HSE06 gives TlAgTiF6 (P3) a theoretical min. direct gap of 4.88 eV, a theoretical Eg (with SOC) of 4.73 eV and a theoretical min. direct gap (incl. SOC) of 4.83 eV.

HSE06 gives TlKSeO₃ (P3̄m1) a theoretical min. direct gap of 4.16 eV, a theoretical Eg (with SOC) of 3.95 eV and a theoretical min. direct gap (incl. SOC) of 3.95 eV.

HSE06 gives NbLa₂KO₆ (C2/m) a theoretical min. direct gap of 5.27 eV and a theoretical Eg (with SOC) of 5.27 eV.

GW (G0W0 from HSE06) predicts that Ba₂Si (dibarium silicide) (Pnma) has a theoretical min. direct gap of 0.42 eV, a quasiparticle weight at the valence band maximum of 0.71, a quasi-particle pole strength at the conduction band bottom of 0.72, a theoretical Eg (with SOC) of 0.42 eV and a theoretical min. direct gap (incl. SOC) of 0.42 eV.

r²SCAN+U+rVV10 gives CsCd2VCl8 (P-1) a theoretical min. direct gap of 1.65 eV.

HSE06 predicts that RbLuFeS3 (P21/m) has a theoretical min. direct gap of 1.91 eV.

HSE06 gives ScAg₂YO₄ (P3̄m1) a theoretical min. direct gap of 4.27 eV and a theoretical Eg (with SOC) of 3.67 eV.

HSE06 predicts that AuCeBr₆ (C2/m) has a theoretical min. direct gap of 1.17 eV and a theoretical Eg (with SOC) of 0.96 eV.

HSE06 gives ZrAl₂Er₂Ba₅O₁₃ (P6₃/mmc) (remark: 4f levels left out) a theoretical min. direct gap of 3.91 eV.

HSE06 predicts that LiRb₂GeBr₅ (Cmc2₁) has a theoretical min. direct gap of 3.53 eV and a theoretical Eg (with SOC) of 3.21 eV.

HSE06 gives Mg(SH)Cl (P63mc) a theoretical min. direct gap of 4.82 eV and a theoretical Eg (with SOC) of 4.79 eV.

r2SCAN gives BiPO₄ (bismuth orthophosphate) (I4₁/amd) a theoretical min. direct gap of 5.22 eV and a theoretical Eg (with SOC) of 4.08 eV. Experiment gives BiPO4 (P21/c) a band gap of 3.92 eV (powder, diffuse reflectance).

HSE06 gives C₁₇H₁₄N₂O (P1̄) a theoretical min. direct gap of 4.13 eV and a theoretical Eg (with SOC) of 4.10 eV.

HSE06 predicts that fluorite-type radium difluoride has a theoretical min. direct gap of 8.08 eV, a theoretical Eg (with SOC) of 7.60 eV and a theoretical min. direct gap (incl. SOC) of 7.94 eV.

r²SCAN+rVV10 gives CrHg₂Cs₂Br₄ (I4/mmm) a theoretical min. direct gap of 1.06 eV and a theoretical Eg (with SOC) of 0.99 eV.

HSE06 gives Hg₂LiKCl₆ (R3̄) a theoretical min. direct gap of 3.89 eV, a theoretical Eg (with SOC) of 3.84 eV and a theoretical min. direct gap (incl. SOC) of 3.86 eV.

HSE06 gives Hg3MnTe4 (P-43m) a theoretical min. direct gap of 0.80 eV.

HSE06 gives C16H18N4O2 (P-1) a theoretical min. direct gap of 4.70 eV and a theoretical Eg (with SOC) of 4.65 eV.

HSE06 gives RbAgPuS3 (Cmcm) a theoretical min. direct gap of 1.55 eV.

HSE06 predicts that K2Mg2BiSb (P4mm) has a theoretical min. direct gap of 1.52 eV, a theoretical Eg (with SOC) of 1.07 eV and a theoretical min. direct gap (incl. SOC) of 1.07 eV.

HSE06 gives Tb₂CuS₂O₁₄Te₂ (P1̄) (remark: 4f levels left out) a theoretical min. direct gap of 4.37 eV and a theoretical Eg (with SOC) of 4.33 eV.

r2SCAN gives Hg₂NaO₂I (P6₂22) a theoretical min. direct gap of 2.09 eV and a theoretical Eg (with SOC) of 1.66 eV.

HSE06 gives BaV₂O₁₀P₂ (P2₁/c) a theoretical min. direct gap of 3.88 eV.

r²SCAN+U gives CoFe2PaO6 (Pc) a theoretical min. direct gap of 1.87 eV and a theoretical Eg (with SOC) of 1.33 eV.

r2SCAN gives layered double perovskite SnCuLa₂O₆ a theoretical min. direct gap of 0.96 eV and a theoretical Eg (with SOC) of 0.92 eV.

r2SCAN gives strontium ye'elimite (Sr₄Al₆O₁₂(SO₄)) (I4̄3m) a theoretical min. direct gap of 5.06 eV.

HSE06 gives AlGaMgTe₄ (I4̄) a theoretical min. direct gap of 2.74 eV, a theoretical Eg (with SOC) of 1.97 eV and a theoretical min. direct gap (incl. SOC) of 2.45 eV.

HSE06 gives MoNaFr₂Br₆ (Fm3̄m) a theoretical min. direct gap of 3.09 eV.

HSE06 gives Zn₂Si₂SbAs₃ (C2) a theoretical min. direct gap of 1.38 eV, a theoretical Eg (with SOC) of 1.28 eV and a theoretical min. direct gap (incl. SOC) of 1.28 eV.

r²SCAN+rVV10 predicts that In3OCl7 (P3m1) has a theoretical min. direct gap of 3.35 eV.

GW (G0W0 from r²SCAN) gives AlBi₃O₆ (Cmc2₁) a theoretical min. direct gap of 4.32 eV, a quasiparticle weight at the valence band maximum of 0.76, a quasi-particle pole strength at the conduction band bottom of 0.82, a theoretical Eg (with SOC) of 3.48 eV and a theoretical min. direct gap (incl. SOC) of 3.59 eV.

HSE06 predicts that Cs2PbCl2F2 (I4/mmm) has a theoretical min. direct gap of 4.36 eV, a theoretical Eg (with SOC) of 3.52 eV and a theoretical min. direct gap (incl. SOC) of 3.52 eV.